First-principles data

Q: What does HSE give for Sr3Ga3Ge2TaO14 (P321) (+1% (0001) biaxial strain)?
A: The theoretical direct band gap is 5.400 eV, the ΔE vs. the undeformed cell is 1.355 meV/atom and the average in-plane stress (σ_xx + σ_yy)/2 (tensile > 0) is 1.566 GPa.

Q: What does MN12-SX give for ordered YAgSe0.75S0.25Te (Pm)?
A: The theoretical direct band gap is 2.412 eV.

Q: What does HSE give for InAl5As3P3 (P3m1) (at 1.5 GPa)?
A: The theoretical direct band gap is 2.103 eV.

Task: estimate the DFT-LDA result for BaAgAlF6 (P312) (under 1.5 GPa).
Answer: theoretical direct band gap 2.837 eV

Task: estimate the HSE06+D3 result for Sn2H6Cl5SeTa (Cmc21).
Answer: theoretical direct band gap 3.466 eV

Q: What does evGW0@r²SCAN give for ordered Hf0.5Zr0.25Ti0.25O2 (C2/m) (+1.5% (001) biaxial strain)?
A: The theoretical direct band gap is 4.707 eV.

Q: What does rMS-RPBEl give for Na2HgSiSe3Te (Cm)?
A: The theoretical direct band gap is 1.327 eV.

Task: estimate the B3LYP result for alpha-SeO2 (applied [110]–[001] shear of +4.5%).
Answer: theoretical direct band gap 5.608 eV and median photon energy hν for optical transitions 8.941 eV

Task: estimate the vdW-DF2 result for Cs2U2O7 (C2/m) (+0.75% biaxial strain in the (001) plane).
Answer: theoretical direct band gap 1.547 eV

Task: estimate the HSE result for SbInO3 (Pnma) (applied [010]–[001] shear of +2.4%).
Answer: theoretical direct band gap 3.036 eV, ΔE vs. the undeformed cell 2.001 meV/atom and shearing stress 1.983 GPa

Experiment gives ZrO2 (monoclinic, P21/c) a smallest direct gap of 5.3 eV (electron energy loss spectroscopy).
Task: estimate the GW (G0W0@PBE) result for anatase-type ZrO2.
Answer: theoretical direct band gap 5.887 eV

Task: estimate the HSE06+D3(BJ) result for ClBr (P21/c).
Answer: theoretical direct band gap 2.683 eV